With LAK, we obtain for PtSn4 (P4/nbm) (cell parameters taken from PtPb4) a calculated bandgap of 0.00 eV. Experiment gives unstrained PtSn4 (orthorhombic PtSn4 type, Ccce) a band gap of 0 eV (metallic, no gap).
With DFT (PBEsol), we obtain for SnSi2C3 (I-4m2) (under biaxial strain of -2.4% in the (001) plane) (remark: doubtful) a hole effective mass (harmonic mean over directions) of 0.441 m₀.
With HSE06@PBE, we obtain for BaSrZr2O6 (Amm2) a calculated Eg (direct) of 5.472 eV.
Calculations on Cu2ScAlO4 (P-3m1) with GW (G0W0 from PBEsol) yield a calculated bandgap of 3.14 eV.
Calculations on SrFe2HfO6 (R3) (under biaxial strain of +2% in the (0001) plane) with r2SCAN meta-GGA yield a cell parameter a of 5.488 Å, a lattice parameter c of 13.84 Å, a density of 6.537 g/cm³, an average distance from each atom to its closest neighbor of 2.026 Å, a d_min(Sr–first shell) of 2.443 Å and a distance from strontium to the furthest atom in its first coordination sphere of 2.679 Å.
With MACE-MPA-0 (machine-learned potential), we obtain for CoFe3B2 (Fmm2) a G_Hill of 152.1 GPa and a VRH-averaged elastic modulus E of 374.9 GPa.
With r2SCAN meta-GGA, we obtain for Si4Ge3Sn (Cm) (uniaxial [010] strain of +0.8%) a calculated Eg (direct) of 0.423 eV.
Calculations on TaMoC2 (P4/mmm) with r2SCAN meta-GGA yield a density of states within about 0.2 eV of the Fermi energy of 0.450 states/eV per atom, a Fermi velocity averaged over the Fermi surface of 7.069 10⁵ m/s, a G_Hill of 206.8 GPa, a VRH-averaged elastic modulus E of 516.2 GPa, a c11 of 613.6 GPa and a c12 of 286.4 GPa.
Calculations on Mg3Hg3Zn2S8 (C2/m) with DFT (PBE) yield an E_f of -0.66 eV per atom.
With SevenNet-l3i5 (machine-learned potential), we obtain for Cd6SiGeO2 (Imm2) an E_f of -0.17 eV per atom.
With DFT (PBEsol), we obtain for SnGeO4 (Cmmm) (+3% biaxial strain in the (001) plane) an atomic volume of 11.2 Å^3/atom.
With DFT (PBEsol), we obtain for Sn2GeSi (Pmm2) (under biaxial strain of +3% in the (001) plane) a cell parameter a of 4.356 Å, a b of 4.414 Å, a lattice parameter c of 5.914 Å, a density of 4.937 g/cm³, an average distance from each atom to its closest neighbor of 2.583 Å and a d_min(Sn–first shell) of 2.627 Å.
With MACE-MPA-0+D3(BJ) (machine-learned potential), we obtain for GaAl3O6 (R-3) (under biaxial strain of +2% in the (0001) plane) an atomic volume of 9.6 Å^3/atom.
With DFT (PBEsol), we obtain for Mn3InN (Pm-3m) (remark: doubtful) a Fermi-level density of states of 0.858 states/eV per atom.
Calculations on Ti4TaW3C4 (Cm) (under biaxial strain of +3% in the (001) plane) with DFT (PBEsol) yield an atomic volume of 13.0 Å^3/atom.
Calculations on GaAlNP (R3m) with DFT (PBE) yield a bulk modulus of 101 GPa.
With DFT (PBEsol), we obtain for CsRbCl2 (P-3m1) (under biaxial strain of +3% in the (0001) plane) a strain perpendicular to the (0001) plane of -1.978 %.
With DFT (PBEsol), we obtain for TiNiSi4 (R-3m) (-4.5% [1-100] uniaxial strain, lateral dimensions fixed) an average distance from each atom to its closest neighbor of 2.326 Å, a d_min(Ni–first shell) of 2.287 Å and a distance from nickel to the furthest atom in its first coordination sphere of 2.314 Å.
Calculations on Li2PbTa2O7 (I4/mmm) with DFT (PBEsol) (remark: without LO-TO splitting) yield a top zone-centre optical mode of 774 cm^-1.
Calculations on 2H ε-gallium monoselenide with PET-OMAD-S+D3(BJ) (machine-learned potential) yield a G_Hill of 23.24 GPa, a VRH-averaged elastic modulus E of 58.19 GPa and an energy difference ΔE with respect to the R3m phase of -0.09 meV atom⁻¹.
With CHGNet 0.3.0 (machine-learned potential), we obtain for a 2D sheet of diantimony tritelluride (+3% in-plane biaxial strain) (remark: without LO-TO splitting) a top zone-centre optical mode of 99 cm^-1.
Calculations on WMoN2 (Pmm2) (+2% biaxial strain in the (010) plane, other dimensions held) with DFT (PBE) yield a density of states within about 0.2 eV of the Fermi energy of 0.567 states/eV per atom, a Fermi velocity averaged over the Fermi surface of 5.028 10⁵ m/s, an E_strain of 19.02 meV atom⁻¹ and an avg. in-plane stress (+ = tension) of 14.30 GPa.
With PET-MAD-S 1.6 (machine-learned potential), we obtain for TaMo3N4 (P2/m) a G_Hill of 164.5 GPa, a VRH-averaged elastic modulus E of 413.4 GPa, a Poisson's ratio (Hill) of 0.257, a longitudinal sound velocity vl (polycrystalline) of 6.862 km s⁻¹, a transverse acoustic velocity vT in polycrystalline form of 3.926 km s⁻¹ and a Debye temperature derived from elastic moduli of 598.7 K.
Calculations on InGaAlN3 (P3m1) with PW91 yield a calculated bandgap of 0.59 eV.